Calculated properties

[PBEsol] ordered In₀.₆Ga₀.₄P₀.₆As₀.₄ (space group Imm2, orthorhombic), (001) plane strained biaxially by +1%: average volume per atom = 24.5 Å³/atom
[LAK] trigonal magnesium antimonide, (101̄0) plane strained biaxially by -3%: average volume per atom = 26.0 Å³/atom [experimental value: unstrained Mg3Sb2 (P-3m1): volume = 26.18 Å³/atom (diffraction)]
[EAM (force field)] NiCu₂Al (space group R3m, rhombohedral) (remark: doubtful: it relaxed to a cell whose proportions differ from the given one's by over 8%): average volume per atom = 12.8 Å³/atom
[PBEsol] K₂NaCl₃ (space group P3̄m1, trigonal), P3m1 ordering, 17% unlike pairs (remark: doubtful: it includes the strain energy of another functional's geometry): energy relative to the P3̄m1 ordering with 33% unlike pairs = -0.067 meV atom⁻¹
[SevenNet-0 (machine-learned potential)] Sn₂CuO₃ (space group Cmm2, orthorhombic): softest optical mode frequency at q = 0 (negative if unstable) = 49.51 1/cm
[PBEsol] ordered HfPtSe₁.₅S₂.₅, atomically thin sheet, biaxially strained in plane by +3%: average distance from each atom to its closest neighbor = 2.486 Å, thickness excluding van der Waals radii = 3.043 Å, shortest Se–neighbor distance in the first coordination shell = 2.478 Å, maximum first-shell bond length around selenium = 2.688 Å
[GFN1-xTB (tight binding)] ordered TiSe₀.₅S₀.₅ (space group Imm2, orthorhombic): computed energy gap = 0.00 eV
[PET-OMat-S+D3(BJ) (machine-learned potential)] As2Se3 (space group C2/m), +1% biaxial strain in the (100) plane: average volume per atom = 23.5 Å³/atom [experimental value: unstrained As2Se3 (C2/m): volume = 23.13 Å³/atom (diffraction)]
[PBEsol] beta-MnO2 (space group P42/mnm), -1.5% biaxial strain in the (100) plane, other dimensions held: average distance from each atom to its closest neighbor = 1.858 Å, shortest Mn–neighbor distance in the first coordination shell = 1.858 Å, maximum first-shell bond length around manganese = 1.863 Å
[PET-OMat-S (machine-learned potential)] Hf₂NCl (space group P6̄m2, hexagonal) (remark: without LO-TO splitting): top zone-centre optical mode = 455 1/cm
[LDA] ordered Hf₀.₅Ti₀.₅O₂ (space group Pmmn, orthorhombic), at the lattice parameters of HfZrO₄: computed direct band gap = 2.098 eV
[PBE+D3(BJ)] lithium hydrosulfide (LiHS) (space group Pmc2₁, orthorhombic): average volume per atom = 14.9 Å³/atom [experimental value: volume = 15.81 Å³/atom (diffraction)]
[RPBE+D3] In6TeSe2S3 (space group Cm) (remark: doubtful: it includes the strain energy of another functional's geometry): formation energy from the elements = -0.53 eV atom⁻¹
[HSE03] Ba2ZrTiO6 (space group Fm-3m), +1% biaxial strain in the (001) plane: computed direct band gap = 3.590 eV
[r2SCAN] Th2AsN2 (space group I4/mmm), at 2 GPa: lattice parameter along the a axis = 3.973 Å, cell parameter along the c axis = 13.01 Å, mass density = 9.168 g/cm^3, average distance from each atom to its closest neighbor = 2.550 Å, average distance from the As site to its 20 nearest neighbors = 3.713 Å
[PBEsol] La₂FeAlO₆ (space group R3̄, rhombohedral), (0001) plane strained biaxially by +0.8% (remark: doubtful: the run may have ended in a false, metastable or unconverged electronic or spin state): electronic DOS in a window of about ±0.2 eV centered on the Fermi energy = 0.530 states/eV per atom, degree of spin polarisation around E_F = -99.99 %, largest on-site spin moment = 0.888 μ_B
[MS2] CoCuAl (space group I4mm): average volume per atom = 11.5 Å³/atom
[SevenNet-0 (machine-learned potential)] CoNi₂Si₆ (space group Immm, orthorhombic), (001) plane strained biaxially by +1.5%: average volume per atom = 13.3 Å³/atom
[r2SCAN] HfSiC2 (space group P3m1) (remark: doubtful: it includes the strain energy of another functional's geometry): formation energy from the elements = -0.17 eV atom⁻¹
[MACE-MPA-0 (machine-learned potential)] Ti₂NbTa₂C₅ (space group R3m, rhombohedral), +1% (101̄0) biaxial strain, out-of-plane dimension fixed: E_strained − E_unstrained = 4.992 meV atom⁻¹, mean in-plane stress (negative in compression) = 7.194 GPa
[GLLB-SC] titanium orthosilicate (TiSiO₄) (space group Cmmm, orthorhombic), (010) plane strained biaxially by -0.75%: computed energy gap = 3.01 eV
[LDA] ordered InGa₀.₅Al₀.₅Se₃ (space group P6̄m2, hexagonal): average volume per atom = 23.8 Å³/atom
[MS2] zinc-blende aluminum nitride (remark: doubtful): directional harmonic mean hole mass ⟨1/m_h*⟩⁻¹ = 0.652 m_e
[PBEsol] FeCo2NiB4 (space group Pm): shortest Co–neighbor distance in the first coordination shell = 2.035 Å, maximum first-shell bond length around cobalt = 2.143 Å